First-principles data

hexagonal LiS (No. 194) by TPSS -> harmonic average of the effective mass of holes over crystal directions 0.915 m0
tetragonal Hf2Co2Au (No. 127) by AM05 -> DOS near E_F (about ±0.2 eV) 0.967 states/eV per atom
cubic MnSi (No. 221) by rMS-RPBEl -> V/N 10.7 Å3/atom [measured: MnSi (P213): volume 11.84 Å³/atom (diffraction)]
hexagonal PbSi4O9 (No. 188) by GW (G₀W₀@PBEsol) -> computed VBM–CBM gap 4.85 eV
hexagonal SiO2 (No. 180) by HSE06 (remark: doubtful) -> harmonic average of the effective mass of holes over crystal directions 2.721 m0
cubic Re3Si (No. 223) by HSE06 -> DOS near E_F (about ±0.2 eV) 0.718 states/eV per atom
orthorhombic MgZn2S3 (No. 21) by PBEsol -> formation enthalpy -1.00 eV per atom
monoclinic MgAgGaSe3 (No. 8) by PBEsol -> wavenumber of the lowest-lying optical phonon at the Brillouin zone centre (negative if imaginary) 31.57 cm^-1
monoclinic TlSeS (No. 14) by rev-vdW-DF2 (remark: doubtful: the cell's symmetry or starting geometry may have kept it from a lower structure) -> electron band mass 0.74 m0
orthorhombic Cr4Cu2CN (No. 25), +1.5% uniaxial strain along [001] by PET-OMat-S (machine-learned potential) -> strain energy 1.306 meV/atom, uniaxial stress σ (positive in tension) 2.588 GPa
La4AgS7 (C2/m), +2.4% biaxial strain in the (010) plane, other dimensions held by PET-OMat-S (machine-learned potential) -> strain energy 10.93 meV/atom, average in-plane stress (tensile positive) 2.701 GPa
CdAs2 (I4122), +2% biaxial strain in the (110) plane by HSE06 -> a-axis lattice constant 8.097 Å, c 4.795 Å, volumetric mass density 5.544 g/cm3, mean nearest-neighbor separation 2.542 Å, shortest Cd–X distance (X in the first shell) 2.744 Å, maximum distance from Cd to its first-shell neighbors 2.771 Å [measured: unstrained CdAs2 (I4122): density 5.8 g/cm³ (directly measured); unstrained CdAs2 (tetragonal, I4122): a = 7.95, c = 4.68 Å]